First-principles data

RPBE run on spinel ZnGa2O4 [Fd-3m] (remark: without LO-TO splitting) finished: highest phonon wavenumber at q = 0 (without LO–TO splitting) = 642 1/cm; vs lab value: highest zone-centre phonon = 714 cm⁻¹ (Raman)